r²SCAN run on C11b Cr2Al, substitutional beryllium on the chromium site, 1 in every 18 substituted finished: lattice constant a = 2.915 Å, unit cell dimension c = 8.657 Å, mean dopant-site bond length (CN = 4) = 2.437 Å, volume change per atom = -0.692 %
r²SCAN run on Ag2SnS2Se (Cmc21) finished: lattice constant a = 12.36 Å, b = 7.225 Å, unit cell dimension c = 6.868 Å, mass per unit volume = 5.171 g/cm3, mean nearest-neighbour distance = 2.466 Å, average nearest-neighbor distance around Ag (CN = 4) = 2.586 Å
r²SCAN run on ZrTi2N3 (P-3m1), O substituting for N (site 4 of 4), 1 in 24 finished: lattice constant a = 3.076 Å, unit cell dimension c = 15.14 Å, mean dopant-site bond length (CN = 6) = 2.302 Å, volume change per atom = -0.058 %
r²SCAN run on TaB2 (P-3m1), Cu substituting for Ta, 1 in 18 finished: lattice constant a = 3.085 Å, unit cell dimension c = 3.315 Å, mean dopant-site bond length (CN = 12) = 2.451 Å, volume change per atom = -0.101 %
r²SCAN run on TaMnCoGa (F-43m) finished: lattice constant a = 5.894 Å, mass per unit volume = 11.82 g/cm3, mean nearest-neighbour distance = 2.552 Å, average nearest-neighbor distance around Ga (CN = 8) = 2.552 Å
r²SCAN run on LaPdGaAl (R3m), substitutional germanium on the gallium site, 1 in every 8 substituted finished: lattice constant a = 4.272 Å, unit cell dimension c = 16.48 Å, mean dopant-site bond length (CN = 6) = 2.706 Å, volume change per atom = -0.226 %
r²SCAN run on Mg2Rh6C (Fm-3m) finished: lattice constant a = 7.860 Å, mass per unit volume = 9.274 g/cm3, mean nearest-neighbour distance = 2.187 Å, shortest nearest-neighbor distance = 2.018 Å
r²SCAN run on ordered YSc2.5In0.5N4 (R3m), substitutional phosphorus on the nitrogen site (site 3 of 8), 1 in every 24 substituted finished: lattice constant a = 3.297 Å, unit cell dimension c = 64.37 Å, mean dopant-site bond length (CN = 6) = 2.557 Å, volume change per atom = 2.300 %
r²SCAN run on Sc4In3N7 (Imm2) finished: lattice constant a = 3.237 Å, b = 4.584 Å, unit cell dimension c = 22.51 Å
r2SCAN+D3(BJ) run on Ga2SeS (Pmn21), As substituting for Se (site 1 of 2), 1 in 8 finished: lattice constant a = 3.692 Å, b = 15.52 Å, unit cell dimension c = 6.386 Å, mean dopant-site bond length (CN = 3) = 2.380 Å, volume change per atom = -1.074 %
r²SCAN run on ordered Ga0.625Al0.375As (P-4m2), substitutional bismuth on the arsenic site (next to 1 Al and 3 Ga), 1 in every 32 substituted finished: lattice constant a = 8.052 Å, unit cell dimension c = 5.689 Å, mean dopant-site bond length (CN = 4) = 2.648 Å, volume change per atom = 1.079 %
r²SCAN run on Mo4Rh5Zn (P4/mmm) finished: lattice constant a = 2.755 Å, unit cell dimension c = 18.80 Å, mass per unit volume = 11.21 g/cm3, mean nearest-neighbour distance = 2.691 Å, shortest nearest-neighbor distance = 2.635 Å
r²SCAN run on Mg5P8 (C2/m), substitutional calcium on the magnesium site (site 3 of 3), 1 in every 10 substituted finished: lattice constant a = 6.483 Å, b = 11.22 Å, unit cell dimension c = 7.074 Å, mean dopant-site bond length (CN = 6) = 2.894 Å, volume change per atom = 2.738 %
r²SCAN run on CrTi2NbN4 (P2/m), Hf substituting for Nb, 1 in 4 finished: lattice constant a = 5.206 Å, b = 3.033 Å, unit cell dimension c = 5.258 Å, mean dopant-site bond length (CN = 6) = 2.171 Å, volume change per atom = 0.809 %
r²SCAN run on LaNiSiN (P4/nmm), substitutional oxygen on the nitrogen site, 1 in every 8 substituted finished: lattice constant a = 3.832 Å, unit cell dimension c = 8.291 Å, avg. dopant–NN distance = 1.780 Å, volume change per atom = -0.208 %
r2SCAN+D3(BJ) run on Pt5SSe5Te4 (P3m1), O substituting for Se (site 4 of 5), 1 in 15 finished: lattice constant a = 3.821 Å, unit cell dimension c = 26.13 Å, mean dopant-site bond length (CN = 3) = 2.289 Å, volume change per atom = -0.389 %
r2SCAN+D3(BJ) run on HfAt4 (P-1), V substituting for Hf, 1 in 6 finished: lattice constant a = 7.253 Å, b = 8.168 Å, unit cell dimension c = 8.179 Å, mean dopant-site bond length (CN = 6) = 2.856 Å, volume change per atom = -1.747 %
r²SCAN run on wolframite-type scandium tantalate, substitutional hafnium on the scandium site, 1 in every 4 substituted finished: lattice constant a = 4.803 Å, b = 5.711 Å, unit cell dimension c = 5.140 Å
r2SCAN+D3(BJ) run on Li3HTeO4 (P21/m) finished: lattice constant a = 5.375 Å, b = 6.287 Å, unit cell dimension c = 6.516 Å
r²SCAN run on Ga4BAs4Sb (R3m) finished: lattice constant a = 3.964 Å, unit cell dimension c = 48.79 Å, mass per unit volume = 5.336 g/cm3, mean nearest-neighbour distance = 2.365 Å, shortest nearest-neighbor distance = 2.068 Å
r²SCAN run on Li4CuNBr2 (Immm) finished: lattice constant a = 3.676 Å, b = 6.278 Å, unit cell dimension c = 11.93 Å
r²SCAN run on Ag2Cu7 (P-31m) finished: lattice constant a = 4.581 Å, unit cell dimension c = 6.365 Å, mass per unit volume = 9.481 g/cm3, mean nearest-neighbour distance = 2.540 Å, shortest nearest-neighbor distance = 2.487 Å
r²SCAN run on Ag3In4Sn (P3m1) finished: lattice constant a = 3.185 Å, unit cell dimension c = 20.82 Å
r²SCAN run on RbHS (rubidium hydrosulfide) (R3m), substitutional radium on the rubidium site, 1 in every 12 substituted finished: lattice constant a = 5.190 Å, unit cell dimension c = 10.18 Å, mean dopant-site bond length (CN = 3) = 3.149 Å, volume change per atom = -0.621 %
PBEsol run on Ge2Te2S (Cmc21) finished: lattice constant a = 3.847 Å, b = 22.92 Å, unit cell dimension c = 5.624 Å, mass per unit volume = 5.794 g/cm3, mean nearest-neighbour distance = 2.590 Å, shortest nearest-neighbor distance = 2.397 Å
PBEsol run on BaMnP (P4/nmm) finished: lattice constant a = 3.770 Å, unit cell dimension c = 10.17 Å, mass per unit volume = 5.129 g/cm3, mean nearest-neighbour distance = 2.567 Å, shortest nearest-neighbor distance = 2.281 Å
r²SCAN run on CoO8Cl2, substitutional bromine on the chlorine site in a sheet, 1 in every 6 substituted finished: lattice constant a = 4.836 Å, thickness excluding van der Waals radii = 6.574 Å, mean dopant-site bond length (CN = 4) = 1.635 Å, relative change in area per atom = 1.477 %
r²SCAN run on Cu7In6 (R-3m), substitutional zinc on the indium site (16-fold site), 1 in every 24 substituted finished: lattice constant a = 5.221 Å, unit cell dimension c = 27.06 Å, mean dopant-site bond length (CN = 16) = 2.972 Å, volume change per atom = -0.735 %
r²SCAN run on Ti2PdN (P63/mmc) finished: lattice constant a = 2.966 Å, unit cell dimension c = 13.30 Å
r²SCAN run on BaIr2O6 (P-31m) finished: lattice constant a = 5.317 Å, unit cell dimension c = 5.542 Å
PBEsol run on TbNi2P2 (I4/mmm) finished: lattice constant a = 3.804 Å, unit cell dimension c = 9.389 Å, mass per unit volume = 8.270 g/cm3, mean nearest-neighbour distance = 2.382 Å, shortest nearest-neighbor distance = 2.246 Å [lab value: a = 3.869, c = 9.361 Å (diffraction)]
r²SCAN run on ordered Ga0.375Al0.625As (Cm) finished: lattice constant a = 13.90 Å, b = 8.026 Å, unit cell dimension c = 6.950 Å